DFT results

With DFT-LDA, we obtain for CrAu4 (I4/m) (spins parallel) a volume per atom of 15.9 Å³ per atom.
Calculations on trigonal TiVNb2S8 (P-3m1) with rVV10 yield a density of states within about 0.4 eV of the Fermi energy of 0.561 states/eV per atom, a degree of spin polarisation around EF of 22.45 %, an isotropic shear modulus μ (Hill approximation) of 28.75 GPa, an isotropic Young's modulus in the Voigt–Reuss–Hill (VRH) scheme of 71.35 GPa, a c11 of 140.7 GPa and a c12 of 33.26 GPa.
Calculations on rhombohedral NiCo2HfO6 (R3) with HISS yield a magnetic moment per atom of 0.20 Bohr magnetons per atom.
Calculations on tetragonal Ag2CoSnS4 (I-4) with AK13 yield a maximum local spin moment of 2.417 Bohr magnetons.
With SevenNet-l3i5 (machine-learned potential), we obtain for hexagonal SrPd2In (P63/mmc) (remark: without LO-TO splitting) a highest Γ-point phonon frequency of 151 cm⁻¹.
With r²SCAN, we obtain for BaNiO3-type BaTiSe3 (-1% uniaxial strain along [0001]) a calculated band gap of 0.00 eV. As measured, unstrained BaTiSe3 (P63/mmc) has a band gap of 0.2 eV (polarised FTIR transmission).
Calculations on orthorhombic Mn3Co2PtNi2 (Fmmm) with DFT-LDA (remark: doubtful: it includes the strain energy of another functional's geometry) yield an enthalpy of formation of 0.05 eV atom⁻¹.
With r²SCAN+SOC, we obtain for cubic SrMoS3 (Pm-3m) a calculated band gap of 0.00 eV.
With r²SCAN+D3(BJ), we obtain for rhombohedral PdCu2Zn2 (R-3m) a density of states within about 0.2 eV of the Fermi energy of 0.221 states/eV per atom.
Calculations on C13H10N4S5 (C2) (at 0.5 GPa) with r²SCAN+D3(BJ) yield a volume per atom of 11.8 Å³ per atom.
Calculations on a nanosheet of HfSSe (on the lattice of TaSSe) with r²SCAN yield an EA of 5.59 eV.
Calculations on WGa12 (Im-3) with AM05 yield a density of states within about 0.4 eV of the Fermi energy of 0.317 states/eV per atom.
Calculations on monoclinic Ni2Cu4SnSb7 (Pm) with AM05 (remark: doubtful: it includes the strain energy of another functional's geometry) yield an enthalpy of formation of 0.09 eV atom⁻¹.
With HSE, we obtain for RbBaCl3 (R-3) (on the lattice of RbPbCl3) a mean nearest-neighbour (NN) spacing of 3.025 Å and a ⟨d⟩ from the Ba site to its 6 NNs of 3.022 Å.
With LAK, we obtain for orthorhombic WAu3 (Pmmn) a density of states within about 0.2 eV of the Fermi energy of 1.010 states/eV per atom.
Calculations on monoclinic NaHSe (P21/m) (+0.75% shear strain between [001] and [010]) with optB86b-vdW yield a calculated band gap of 2.48 eV.